formula, space group, case, theory, remark, result, lab value
Ga3Al5N7P, P3m1, sheared by +2.25% between the [1-100] and [0001] axes, WC, -, density of states within about 0.4 eV of the Fermi level 0.062 states/eV per atom, -
platinum nickel germanide (PtNi3Ge2), P-6m2, -, PET-OMat-S (machine-learned potential), -, elastic constant C11 210.0 GPa; elastic constant C12 248.4 GPa; elastic constant C13 110.4 GPa; elastic constant C33 214.1 GPa; elastic constant C44 15.77 GPa, -
C5FeO5, C2/c, at 3 GPa, LDA+U, doubtful, hole mass (harmonic mean over directions) 4.614 m_e, -
C18H12N2S2, C2, -, r2SCAN+D3(BJ), -, energy of formation 0.01 eV/atom, -
cadmium manganese silicide (CdMnSi), P4/nmm, -, DFT-r2SCAN, -, lattice constant a 3.889 Å; lattice constant c 6.375 Å; density 6.733 g/cm³; mean distance to the nearest neighbour 2.531 Å, -
CrFe2Ru intermetallic, I4/mmm, -, DFT (LDA), -, density of states within about 0.2 eV of the Fermi level 1.294 states/eV per atom; mean Fermi velocity 3.163 10⁵ m/s; spin polarisation near the Fermi level -15.74 %; largest spin moment on one atom 0.367 μB, -
H4MnO2F2, C2/m, on the lattice of H4CuO2F2, LDA+U, -, theoretical band gap 2.91 eV, -
nickel silicide (Ni3Si), Pm-3m, "(110) biaxial strain, ε = -2%", DFT-HSE06, -, volume 10.1 Å³/atom, -
Ba2SeH2, I4/mmm, -, DFT-PBEsol, -, volume 23.2 Å³/atom, -
FeMnAl2, P4/mmm, -, DFT-r2SCAN, doubtful: it relaxed to a cell whose proportions differ from the given one's by over 8%, density of states within about 0.2 eV of the Fermi level 0.687 states/eV per atom; mean Fermi velocity 3.599 10⁵ m/s; spin polarisation near the Fermi level -57.18 %; elastic constant C11 -19.64 GPa; elastic constant C12 235.5 GPa; elastic constant C13 68.68 GPa, -
LaTlSeTe, P-6m2, -, DFT-PBEsol, without LO-TO splitting, top optical phonon 171 cm-1, -
8H-ZnS, -, "(11-20) biaxial strain, ε = -2.4%", DFT-PBEsol, -, "hole mass (harmonic mean over directions) 0.395 m_e; energy relative to the unstrained cell 9.856 meV/atom; mean in-plane stress, positive in tension -3.263 GPa", "unstrained ZnS (phase not stated): hole mass = 0.58 m_e (300 K, zincblende and wurtzite not distinguished)"
Cd7S5SeTe, R3m, -, DFT-PBEsol, -, volume 21.1 Å³/atom, -
SnGe5Te6, P2/m, -, WC, doubtful: it includes the strain energy of another functional's geometry, energy of formation -0.12 eV/atom, -
CaCu2In intermetallic, R-3m, -, DFT (LDA), -, bulk modulus 51 GPa, -
Sc2IrCoGa4 intermetallic, Amm2, "(001) biaxial strain, ε = -2%", SevenNet-0 (machine-learned potential), -, "energy relative to the unstrained cell 6.767 meV/atom; mean in-plane stress, positive in tension -3.336 GPa", -
YNiIn, C2/m, -, MS0, doubtful: it includes the strain energy of another functional's geometry, energy of formation -0.54 eV/atom, -
Pb3ZnSSe3, Cm, -, DFT-r2SCAN, -, bulk modulus 28 GPa, -
Ru, -, -, MS-PBEl, -, volume 13.4 Å³/atom, volume = 13.55 Å³/atom (diffraction)
Ge-III, -, "(100) biaxial strain, ε = +3%", DFT-PBEsol, -, volume 21.5 Å³/atom, unstrained Ge (P43212): volume = 20.45 Å³/atom (diffraction)
C18H4Cl4Sb4S4, P-1, -, r2SCAN+D3(BJ), "doubtful: the cells may differ in a second way, such as a distortion that only some of them made, so their differences needn't come from the stated change", mean electron mass 1.47 m_e, -
rock-salt SrO, Fm-3m, -, DFT-PBEsol, -, mean electron mass 0.50 m_e, "electron mass = 0.77 m_e (polaron, Hall mobility)"
Ca2CN2H2, P-3m1, at the lattice parameters of Sr2CN2H2, DFT-HSE06, -, mean distance to the nearest neighbour 1.964 Å; mean distance from the Ca site to its 7 nearest neighbours 2.569 Å, -
CaFeOSe, P2_1, -, DFT-r2SCAN, -, volume 18.9 Å³/atom, -
scandium bismuth selenide (Sc4BiSe3), Pmmm, uniaxial [010] strain of +1.2%, PET-OMat-S (machine-learned potential), -, volume 22.6 Å³/atom, -
hafnium zirconium nitride (Hf3Zr2N4), C2/m, "(001) biaxial strain, ε = +2.4%", DFT-r2SCAN, -, volume 13.4 Å³/atom, -
La12Ga3Al intermetallic, P4/mmm, -, r2SCAN+SOC, -, theoretical band gap 0.00 eV, -
AuCu4In intermetallic, Cmmm, -, DFT-PBEsol, -, lowest optical phonon at the zone centre (negative if imaginary) -34.51 cm⁻¹, -
Hf5MoNi4 intermetallic, P4/mmm, -, SevenNet-l3i5 (machine-learned potential), without LO-TO splitting, top optical phonon 187 cm-1, -
Ni3Fe3Cu2 intermetallic, Cmmm, -, PET-OMat-S (machine-learned potential), -, volume 11.4 Å³/atom, -
barium zinc oxide (Ba2ZnO3), Immm, -, PET-OMat-S (machine-learned potential), -, volume 18.3 Å³/atom, Ba2ZnO3 (C2/c): volume = 17.36 Å³/atom (diffraction)
Hf2TiPd4Bi4 intermetallic, Pm, -, DFT-HSE06, -, theoretical band gap 0.00 eV, -